DFT results

GGA-PBEsol gives HfTaNb2C4 in #119 a C33 of 712.0 GPa, a C44 of 182.6 GPa, a ν_VRH of 0.209, a longitudinal sound velocity vl (polycrystalline) of 7.448 km s⁻¹, a transverse sound velocity vt of the polycrystalline aggregate of 4.519 km s⁻¹ and a Debye temperature from elastic constants of 663.3 K.
r2SCAN meta-GGA gives NbTi3N4 in P4/mmm a C33 of 656.3 GPa, a C44 of 152.0 GPa, a ν_VRH of 0.248, a longitudinal sound velocity vl (polycrystalline) of 9.420 km s⁻¹, a transverse sound velocity vt of the polycrystalline aggregate of 5.452 km s⁻¹ and a Debye temperature from elastic constants of 841.0 K.
r2SCAN meta-GGA gives Au2CuAl in #119 a C33 of 210.4 GPa, a C44 of 41.57 GPa, a direction-averaged Drude plasma frequency of 6.734 eV, a ħω_p,ab of 7.232 eV, a Drude plasma frequency for light polarized along c of 5.608 eV and a directionally averaged resistivity–mean free path product of 11.84 10⁻¹⁶ Ω m².
GGA-PBEsol gives ordered In0.5Ga0.5N in #115 a C33 of 220.0 GPa, a C44 of 105.0 GPa, a ν_VRH of 0.298, a HV (empirical estimate) of 11.16 GPa, a longitudinal sound velocity vl (polycrystalline) of 6.228 km s⁻¹ and a transverse sound velocity vt of the polycrystalline aggregate of 3.340 km s⁻¹.
GGA-PBEsol gives Mg3ZnO4 in P4/mmm (-2.4% biaxial strain in the (001) plane) a C33 of 255.0 GPa, a C44 of 123.2 GPa, an E(ε) − E(0) of 12.09 meV per atom, a mean in-plane stress σ∥ (positive = tensile) of -8.584 GPa, a ν_VRH of 0.236 and a longitudinal sound velocity vl (polycrystalline) of 8.669 km s⁻¹.
GGA-PBEsol predicts that rutile GeO2 (+1.5% biaxial strain in the (001) plane) has a C33 of 540.1 GPa, a C44 of 130.8 GPa, an E(ε) − E(0) of 4.316 meV per atom, a mean in-plane stress σ∥ (positive = tensile) of 4.843 GPa, a ν_VRH of 0.240 and a longitudinal sound velocity vl (polycrystalline) of 7.795 km s⁻¹. In experiments on unstrained GeO2 (P42/mnm), the C33 is 599.4 GPa (single crystal, ultrasonics). In experiments on unstrained GeO2 (rutile structure, P42/mnm), the C44 is 161.5 GPa (298 K). In experiments on unstrained GeO2 (rutile, P42/mnm), the Poisson's ratio is 0.256 (293 K, Hill average of single-crystal elastic constants, ultrasonic pulse) and the longitudinal speed of sound is 8.56 km/s (293 K, Hill average of single-crystal elastic constants, ultrasonic pulse).
GGA-PBEsol gives NbMo5Pt2 in P-4m2 a C33 of 485.1 GPa, a C44 of 61.45 GPa, a ν_VRH of 0.344, a longitudinal sound velocity vl (polycrystalline) of 5.591 km s⁻¹, a transverse sound velocity vt of the polycrystalline aggregate of 2.725 km s⁻¹ and a Debye temperature from elastic constants of 365.6 K.
GGA-PBEsol gives BeZnSe2 in #160 a C33 of 145.8 GPa, a C44 of 33.56 GPa, a ν_VRH of 0.277, a longitudinal sound velocity vl (polycrystalline) of 4.957 km s⁻¹, a transverse sound velocity vt of the polycrystalline aggregate of 2.752 km s⁻¹ and a Debye temperature from elastic constants of 338.6 K.
GGA-PBEsol predicts that B3N2As in #119 (-0.8% biaxial strain in the (001) plane) has a C33 of 541.6 GPa, a C44 of 257.6 GPa, an E(ε) − E(0) of 1.828 meV per atom, a mean in-plane stress σ∥ (positive = tensile) of -4.570 GPa, a ν_VRH of 0.168 and a longitudinal sound velocity vl (polycrystalline) of 11.05 km s⁻¹.
GGA-PBEsol gives TiTa2NbC4 in I-4m2 a C33 of 708.7 GPa, a C44 of 189.8 GPa, a ν_VRH of 0.213, a longitudinal sound velocity vl (polycrystalline) of 7.654 km s⁻¹, a transverse sound velocity vt of the polycrystalline aggregate of 4.620 km s⁻¹ and a Debye temperature from elastic constants of 689.7 K.
r2SCAN meta-GGA gives hexagonal close-packed Mg a C33 of 76.70 GPa, a C44 of 22.12 GPa, a direction-averaged Drude plasma frequency of 7.386 eV, a ħω_p,ab of 7.212 eV, a Drude plasma frequency for light polarized along c of 7.723 eV and a directionally averaged resistivity–mean free path product of 10.51 10⁻¹⁶ Ω m². As measured, it has a C33 of 61.55 GPa (hexagonal, single crystal, 298 K) and a C44 of 16.6 GPa (single crystal, 298 K, adiabatic).
GGA-PBEsol predicts that KLiTe in #129 has a C33 of 31.63 GPa, a C44 of 10.88 GPa, a ν_VRH of 0.251, a longitudinal sound velocity vl (polycrystalline) of 3.399 km s⁻¹, a transverse sound velocity vt of the polycrystalline aggregate of 1.961 km s⁻¹ and a Debye temperature from elastic constants of 210.7 K.
GGA-PBEsol predicts that VZrTiN3 in #107 has a C33 of 514.9 GPa, a C44 of 118.9 GPa, a ν_VRH of 0.263, a longitudinal sound velocity vl (polycrystalline) of 8.739 km s⁻¹, a transverse sound velocity vt of the polycrystalline aggregate of 4.955 km s⁻¹ and a Debye temperature from elastic constants of 760.4 K.
GGA-PBEsol predicts that ordered Sc0.5Al0.5N in #129 (+2.4% biaxial strain in the (001) plane) has a C33 of 476.1 GPa, a C44 of 182.6 GPa, an E(ε) − E(0) of 13.29 meV per atom, a mean in-plane stress σ∥ (positive = tensile) of 8.659 GPa, a ν_VRH of 0.187 and a longitudinal sound velocity vl (polycrystalline) of 9.854 km s⁻¹.
GGA-PBEsol predicts that ZrSiC2 in #156 has a C33 of 226.8 GPa, a C44 of 32.61 GPa, a ν_VRH of 0.356, a longitudinal sound velocity vl (polycrystalline) of 7.211 km s⁻¹, a transverse sound velocity vt of the polycrystalline aggregate of 3.412 km s⁻¹ and a Debye temperature from elastic constants of 484.1 K.
r2SCAN meta-GGA gives Hf2TaC2N in P-3m1 a C33 of 522.0 GPa, a C44 of 219.8 GPa, a direction-averaged Drude plasma frequency of 5.586 eV, a ħω_p,ab of 6.214 eV, a Drude plasma frequency for light polarized along c of 4.050 eV and a directionally averaged resistivity–mean free path product of 13.30 10⁻¹⁶ Ω m².